ahrensite (Fe2SiO4); r2SCAN+U, with HSE06's ε∞; static dielectric constant: 10.1 [expt.: Fe2SiO4 (Pnma): static permittivity = 8.92 (along a, two-terminal capacitance at 1 MHz)]
ordered Hg0.5Zn0.5S (I-42d); r2SCANh; static dielectric constant: 13.6